SrAu2ZnGa (I-4m2, no. 119) was studied in PET-OMat-S (machine-learned potential) (remark: without LO-TO splitting), where its highest-frequency Γ mode without LO–TO splitting equals 149 cm^-1.

Ti3Ta2Ru4Co (P4mm, no. 99) was studied in DFT-PBEsol (remark: without LO-TO splitting), where its highest-frequency Γ mode without LO–TO splitting equals 338 cm^-1.

Within DFT-PBEsol, SrLaAsS (R3m, no. 160) (remark: without LO-TO splitting) is found to have a highest-frequency Γ mode without LO–TO splitting of 206 cm^-1.

Within DFT-PBEsol, SrFe2NAs (Cmcm, no. 63) (remark: without LO-TO splitting) is found to have a highest-frequency Γ mode without LO–TO splitting of 861 cm^-1.

Within PET-OMAD-S (machine-learned potential), Hf4AlP (P4/mcc) (remark: without LO-TO splitting) is found to have a highest-frequency Γ mode without LO–TO splitting of 387 cm^-1.

Within DFT-PBEsol, NiCuAl (I4mm, no. 107) (remark: without LO-TO splitting) is found to have a highest-frequency Γ mode without LO–TO splitting of 313 cm^-1.

La3Ru2Cu4 (C2/m, no. 12) was studied in DFT-PBEsol (remark: without LO-TO splitting), where its highest-frequency Γ mode without LO–TO splitting equals 230 cm^-1.

Within DFT-r2SCAN, MgFe4Rh5 (P4/mmm, no. 123) (remark: without LO-TO splitting) is found to have a highest-frequency Γ mode without LO–TO splitting of 321 cm^-1.

Within EAM (force field), TiTaAl (P63/mmc) (remark: without LO-TO splitting) is found to have a highest-frequency Γ mode without LO–TO splitting of 291 cm^-1.

Cd2HgSe2Te (Imm2, no. 44) was studied in DFT-PBEsol (remark: without LO-TO splitting), where its highest-frequency Γ mode without LO–TO splitting equals 177 cm^-1.

Within DFT-r2SCAN, InGaSSe (Pmn21, no. 31) (remark: doubtful: it relaxed to a cell whose proportions differ from the given one's by over 8%; without LO-TO splitting) is found to have a highest-frequency Γ mode without LO–TO splitting of 359 cm^-1.

Ge4C (C2/m, no. 12) was studied in PET-OMat-S (machine-learned potential) (remark: without LO-TO splitting), where its highest-frequency Γ mode without LO–TO splitting equals 621 cm^-1.

Sr2NiGe (R3m, no. 160) was studied in DFT-PBEsol (remark: without LO-TO splitting), where its highest-frequency Γ mode without LO–TO splitting equals 216 cm^-1.

Within EAM (force field), Au5Al (P-62m, no. 189) (remark: without LO-TO splitting) is found to have a highest-frequency Γ mode without LO–TO splitting of 215 cm^-1.

Within MACE-MPA-0 (machine-learned potential), Ba3Au3Ag2 (Cmcm, no. 63) (remark: without LO-TO splitting) is found to have a highest-frequency Γ mode without LO–TO splitting of 120 cm^-1.

AgInSe2 (P3m1, no. 156) was studied in PET-OMat-S (machine-learned potential) (remark: without LO-TO splitting), where its highest-frequency Γ mode without LO–TO splitting equals 203 cm^-1. As measured, AgInSe2 (I-42d) has a highest zone-centre phonon of 219 cm⁻¹ (single crystal, polarised far-infrared reflectivity at room temperature).

Cd4HgO5 (C2/m) was studied in MACE-MPA-0 (machine-learned potential) (remark: without LO-TO splitting), where its highest-frequency Γ mode without LO–TO splitting equals 387 cm^-1.

Within DFT-PBEsol, Mg2CdHgSe4 (P3m1, no. 156) (remark: without LO-TO splitting) is found to have a highest-frequency Γ mode without LO–TO splitting of 292 cm^-1.

Pt2AuZn7 (P3m1) was studied in DFT-PBEsol (remark: without LO-TO splitting), where its highest-frequency Γ mode without LO–TO splitting equals 232 cm^-1.

Within DFT-PBEsol, ZrRh5In4 (P4/mmm, no. 123) (remark: without LO-TO splitting) is found to have a highest-frequency Γ mode without LO–TO splitting of 224 cm^-1.

MgPb2S3 (Immm, no. 71) was studied in MACE-MPA-0 (machine-learned potential) (remark: without LO-TO splitting), where its highest-frequency Γ mode without LO–TO splitting equals 229 cm^-1.

Within DFT-PBEsol, TaNb2W2Mo (Cmmm) (remark: without LO-TO splitting) is found to have a highest-frequency Γ mode without LO–TO splitting of 242 cm^-1.

Within SevenNet-0 (machine-learned potential), Zr3GaO (Cmcm, no. 63) (remark: without LO-TO splitting) is found to have a highest-frequency Γ mode without LO–TO splitting of 404 cm^-1.

Pt6Ni5Al (C2/m) was studied in EAM (force field) (remark: without LO-TO splitting), where its highest-frequency Γ mode without LO–TO splitting equals 311 cm^-1.

Within DFT-PBEsol, TiTaNb2N4 (P4mm, no. 99) (remark: without LO-TO splitting) is found to have a highest-frequency Γ mode without LO–TO splitting of 614 cm^-1.

Ti3Ru2Pt (P4/mmm, no. 123) was studied in DFT-PBEsol (remark: without LO-TO splitting), where its highest-frequency Γ mode without LO–TO splitting equals 295 cm^-1.

Within PET-OMat-S (machine-learned potential), Mg6AuBi2 (P-62m, no. 189) (remark: without LO-TO splitting) is found to have a highest-frequency Γ mode without LO–TO splitting of 264 cm^-1.

Within PET-OMAD-S (machine-learned potential), Ta2WMo (P4mm, no. 99) (remark: without LO-TO splitting) is found to have a highest-frequency Γ mode without LO–TO splitting of 235 cm^-1.

Within SevenNet-l3i5 (machine-learned potential), InGa2As2Sb (I-4m2) (remark: without LO-TO splitting) is found to have a highest-frequency Γ mode without LO–TO splitting of 222 cm^-1.

TiIr2Ga (I4/mmm, no. 139) was studied in DFT-PBEsol (remark: without LO-TO splitting), where its highest-frequency Γ mode without LO–TO splitting equals 265 cm^-1.

ScIrGa2 (P21/m, no. 11) was studied in DFT-PBEsol (remark: without LO-TO splitting), where its highest-frequency Γ mode without LO–TO splitting equals 235 cm^-1.

Within PET-OMAD-S (machine-learned potential), ScZr2Bi (Cmcm, no. 63) (remark: without LO-TO splitting) is found to have a highest-frequency Γ mode without LO–TO splitting of 196 cm^-1.